DFT results

PBEsol run on AuCuNi2 (space group I-4m2), Au_Ni× defect (site 1 of 2), 32 atoms per supercell, pure elements as reference finished: formation energy E_f = 0.20 eV
PBEsol run on CsF6RbTe (space group P3), Li_i× defect, 27-atom simulation cell finished: total spin moment ms of the cell = 1 Bohr magnetons, maximum local spin moment = 0.193 Bohr magnetons
PBEsol run on Ag5Cl2PS4 (space group Cm), v_Ag× defect (3-fold site), 36 atoms per supercell, pure elements as reference finished: formation energy E_f = 0.70 eV
PET-OMAD-S (machine-learned potential) run on Al2As5GaIn2 (0 1 0) surface (space group Imm2), 8.3 Å thin film finished: surface formation energy = 0.63 J/m2
PBEsol run on As3Cd2GePSi (space group P1) finished: harmonic mean of the directional hole effective masses = 0.090 m0, polycrystalline shear modulus in the Voigt-Reuss-Hill approximation = 32.61 GPa, Young's modulus (Voigt–Reuss–Hill average) = 84.33 GPa, highest zone-center phonon frequency of the computed cell = 437.1 1/cm, ΔE_mix vs. C2 Cd2Si2PAs3 and C2 Cd2Ge2PAs3 = -0.121 meV atom⁻¹, ν_VRH = 0.293
HSE06+D3 run on PtS2Se2Sn (space group Cm), ultrathin sheet, 4L finished: nearest-neighbor distance averaged over all atoms = 2.456 Å, vertical height h between the lowest and highest atoms = 20.70 Å, mean layer spacing = 5.940 Å
GAM run on AlCr6P (space group Pm-3), Fe_Cr defect, 1 out of 24 finished: DOS within ~0.4 eV of EF = 0.773 states/eV per atom
r2SCAN+SOC run on AgCuSr6 (space group P-31c) finished: DOS within ~0.4 eV of EF = 0.892 states/eV per atom
r2SCAN+rVV10 run on BaZrAs2O8 (space group C2/m), Sn substituting for As, 1 in 8 finished: calculated largest spacing between adjacent energy levels near the Fermi level = 3.120 eV, calculated E_gap (HOMO-LUMO) = 1.315 eV
HSE06 run on Al4Pt7Sn (space group Cm), middle pair (remark: doubtful: it includes the strain energy of another functional's geometry) finished: E_int of the pair (< 0 for attraction) = 0.395 eV
HSE06 run on F9GaSc2 (space group P-3m1) (remark: doubtful: it includes the strain energy of another functional's geometry) finished: formation energy per atom = -3.74 eV atom⁻¹
r2SCAN run on Cu2MgSe4Si (space group I-42m) finished: harmonic mean of the directional hole effective masses = 0.441 m0
vdW-DF3-opt2 run on NbRh2Pt (space group P4/mmm), Ta substituting for Nb, 1 in 8 (remark: doubtful: it includes the strain energy of another functional's geometry) finished: ΔE_sub = -0.27 eV
LDA run on AgBaZn2 (11-20) surface (space group R3m), 11.2 Å thin film finished: vacuum work function = 3.24 eV
PBEsol run on BaNiSb (space group P213) finished: DOS within ~0.4 eV of EF = 0.623 states/eV per atom, polycrystalline shear modulus in the Voigt-Reuss-Hill approximation = 19.66 GPa, Young's modulus (Voigt–Reuss–Hill average) = 53.05 GPa, c11 = 80.69 GPa, c12 = 47.56 GPa, c44 = 22.05 GPa
PBEsol run on Li2O (1 0 1) surface (space group P42/mnm), 12.4 Å thin film finished: calculated band gap = 2.92 eV; vs measured: bulk Li2O (Fm-3m): band gap 8.0 eV
r2SCAN run on Cu2Ni3 (10-11) surface (space group R-3m), 6.4 Å thin film finished: net magnetic moment μ = 0.47 μB/atom
HSE12s run on CdHgTe2 (space group P3m1), Mg_Hg defect, 1 out of 9 finished: calculated largest spacing between adjacent energy levels near the Fermi level = 0.867 eV, calculated E_gap (HOMO-LUMO) = 0.867 eV
PET-OMAD-S (machine-learned potential) run on TaNb2Si2 (space group P4/mbm) finished: formation energy per atom = -0.72 eV atom⁻¹
PBEsol run on MnPd4Cu3 (space group P4/mmm), Ni substituting for Cu (site 2 of 3), 1 in 12 (remark: not the ground state) finished: DOS within ~0.4 eV of EF = 0.616 states/eV per atom, spin polarization near EF = 0.90 %, total spin moment ms of the cell = 18.92 Bohr magnetons, maximum local spin moment = 3.857 Bohr magnetons
HSE06 run on Al2BaBi2O7 (space group R32), Sn_Bi defect, 1 out of 8 finished: calculated largest spacing between adjacent energy levels near the Fermi level = 1.969 eV, calculated E_gap (HOMO-LUMO) = 1.930 eV, total spin moment ms of the cell = 1 Bohr magnetons, maximum local spin moment = 0.112 Bohr magnetons
optB86b-vdW run on L12 CoPt3 (1 1 1) surface, 8.8 Å thin film finished: vacuum work function = 5.57 eV
HSE06 run on AgDyTe2 (0 0 1) surface (space group P-421m), 4.7 Å thin film (remark: doubtful: it includes the strain energy of another functional's geometry) finished: surface formation energy = 0.22 J/m2
DD-RSH-CAM run on Al23O36Rh (space group Cm) finished: calculated largest spacing between adjacent energy levels near the Fermi level = 7.794 eV, calculated E_gap (HOMO-LUMO) = 7.794 eV
mBEEF run on AsLi6Sb (11-20) surface (space group P-6m2), 9.0 Å thin film finished: calculated smallest direct gap = 1.297 eV
optB86b-vdW run on GeMo2Rh12Sn (space group I4/mmm) finished: DOS within ~0.4 eV of EF = 0.737 states/eV per atom
PET-OMAD-S (machine-learned potential) run on InAl4As3Sb2 (space group Imm2) finished: atomic volume = 26.3 A^3/atom
HSE12s run on MoN3Zr2 (space group C2/m) finished: DOS within ~0.4 eV of EF = 0.238 states/eV per atom
HSE06 run on TlCuHfSe3 (space group Cmcm), neutral Tl vacancy, 36-atom cell finished: calculated largest spacing between adjacent energy levels near the Fermi level = 1.287 eV, calculated E_gap (HOMO-LUMO) = 0.000 eV
r2SCAN+SOC run on CTaW (space group P-3m1), v_C× defect (next to 6 Ta), 48 atoms per supercell, pure elements as reference (remark: doubtful: it includes the strain energy of another functional's geometry) finished: formation energy E_f = 3.30 eV
PBEsol run on CaNiSb2 (1 0 0) surface (space group P4/nmm), 10.8 Å thin film finished: surface formation energy = 0.85 J/m2
PBEsol+D3(BJ) run on Cu2GeSe3 (0 1 0) surface (space group Cmc21), 10.1 Å thin film finished: IP = 4.94 eV